Calculated properties

Q: What does LDA give for Al₂Mn₄ScLaMg₂ in C222 (remark: doubtful: it includes the strain energy of another functional's geometry)?
A: The formation energy is 0.2 eV per atom.

Q: What does r2SCAN give for ordered Mg₀.₅Cd₀.₅Mn₂Te₃ in P3m1 (remark: not the ground state)?
A: The volume per atom is 33 Å^3/atom.

Q: What does BEEF-vdW give for ordered Al₀.₅In₀.₅P₀.₂₅As₀.₂₅Sb₀.₅ in Cm (uniaxial [100] strain of -1.5%)?
A: The volume per atom is 29 Å^3/atom.

Q: What does PBEsol give for Cd₆Se₂TeS₃ in P1 (remark: without LO-TO splitting)?
A: The top zone-centre optical mode is 275 cm⁻¹.

Task: estimate the WC result for ordered Cd₀.₅Zn₀.₅Se₀.₂₅S₀.₇₅ in C2.
Answer: calculated Eg^dir 1.121 eV

Task: estimate the rSCAN result for SnRuMg₂ in P6₃/mmc.
Answer: DOS near EF (about ±0.2 eV) 0.566 states/eV per atom

Task: estimate the HSE06 result for Ag₂CsI₃ in Immm.
Answer: calculated energy band gap 2.8 eV

Task: estimate the PET-MAD-S 1.6 (machine-learned potential) result for ordered KCd₀.₅Hg₀.₅Sb in P-6m2.
Answer: formation energy -0.5 eV per atom

Task: estimate the r2SCAN result for CuLaBaS₂Te in Cmcm (remark: doubtful).
Answer: directionally averaged hole effective mass (harmonic mean) 0.597 m₀

Task: estimate the r²SCAN+SOC result for MoN in Pnma.
Answer: calculated energy band gap 0.0 eV
When MoN (P63mc) is measured, the band gap is 0 eV (a metal, no gap).

Task: estimate the r2SCAN result for NaHS in I4/m (-1.2% biaxial strain parallel to (001)) (remark: without LO-TO splitting).
Answer: top zone-centre optical mode 2496 cm⁻¹

Q: What does PBEsol give for ordered Sn₀.₅Ge₀.₅ in R-3m (-1% biaxial strain parallel to (0001))?
A: The DOS near EF (about ±0.2 eV) is 0.183 states/eV per atom, the ⟨vF⟩ is 5.670 10⁵ m/s, the strain energy is 1.895 meV atom⁻¹ and the mean in-plane stress σ∥ (positive = tensile) is -0.975 GPa.

Task: estimate the PBEsol result for AuPtSr₄ in P4/mmm.
Answer: electrical resistivity at 300 K 33 μΩ-cm

Q: What does r2SCAN give for In₂NiZr₆ in P-62m?
A: The cell parameter a is 8.084 Å, the c-axis length is 3.437 Å, the ρ_calc is 7.134 g cm⁻³, the nearest-neighbor distance averaged over all atoms is 2.844 Å and the In–neighbour distance averaged over the 11 closest atoms is 3.124 Å.

Task: estimate the PBEsol result for Mn2FeSn3 in Cmmm.
Answer: longitudinal acoustic velocity (polycrystalline average) 5.162 km/s, aggregate shear-wave velocity VS 2.970 km/s and θD from elastic constants 377.7 K

Q: What does PBEsol on HSE06 bands + SOC give for Al4SbP3 in Amm2?
A: The directionally averaged electron mobility at 300 K is 624.3 cm2/V·s and the μp at 300 K (isotropic average) is 329.1 cm2/V·s.

Task: estimate the mBEEF result for PdCs₂Se₂ in Immm.
Answer: volume per atom 34 Å^3/atom

Q: What does PBEsol give for Sc2YAlN4 in P3m1 (on the lattice of Sc2InAlN4)?
A: The ε(0) is 12.

Q: What does SevenNet-0 (machine-learned potential) give for Mo₂Ti₃ in R-3m?
A: The softest optical mode frequency at q = 0 (negative if unstable) is 81.72 cm⁻¹.

Task: estimate the HSE06 result for perovskite KZnF3 in Pm-3m.
Answer: calculated energy band gap 6.3 eV

Q: What does MACE-MPA-0 (machine-learned potential) give for Mg4ZnCdS6 in C2/m?
A: The Voigt–Reuss–Hill shear modulus is 33.97 GPa, the Young's modulus (Voigt–Reuss–Hill average) is 87.73 GPa, the isotropic Poisson ratio (VRH) is 0.291, the longitudinal acoustic velocity (polycrystalline average) is 5.684 km/s, the aggregate shear-wave velocity VS is 3.084 km/s and the θD from elastic constants is 390.1 K.

Q: What does SCAN+rVV10 give for Co4Mn3Fe in Im-3m?
A: The formation energy is -0.2 eV per atom.

Q: What does MACE-MPA-0 (machine-learned potential) give for Ni₂Te in P6₃/mmc (remark: without LO-TO splitting)?
A: The top zone-centre optical mode is 211 cm⁻¹.

Q: What does r2SCAN give for Al₂CuNiPt₂Ti₂ in P-4m2?
A: The softest optical mode frequency at q = 0 (negative if unstable) is 22.23 cm⁻¹.

Task: estimate the LDA result for BaPdSiGe2 in I4mm.
Answer: DOS near EF (about ±0.2 eV) 0.366 states/eV per atom

Task: estimate the PBEsol result for RhNb in P2/m (at 6 GPa) (remark: without LO-TO splitting).
Answer: top zone-centre optical mode 228 cm⁻¹

Task: estimate the r2SCAN result for AuBa₂ in P-3m1 ([11-20]–[0001] shear strain: +1.5%).
Answer: DOS near EF (about ±0.2 eV) 0.828 states/eV per atom, ⟨vF⟩ 4.285 10⁵ m/s, strain energy 0.139 meV atom⁻¹ and shear stress τ 0.061 GPa

Task: estimate the HISS result for CuAuAgIn2 in P3m1.
Answer: volume per atom 20 Å^3/atom

Q: What does HSE06 give for ZnAu₃ in P-6m2?
A: The K0 is 133 GPa.

Q: What does PBEsol give for NiRu₃Mo₂ in P-6m2?
A: The calculated energy band gap is 0.0 eV.

Q: What does PET-OMat-S (machine-learned potential) give for wurtzite AlN (uniaxial [0001] strain of -0.5%)?
A: The volume per atom is 11 Å^3/atom.
In experiments on unstrained AlN (P63mc), the volume is 10.43 Å³/atom (diffraction).

Q: What does HSEsol give for ordered AlP₀.₂As₀.₆Sb₀.₂ in Imm2?
A: The calculated energy band gap is 1.7 eV.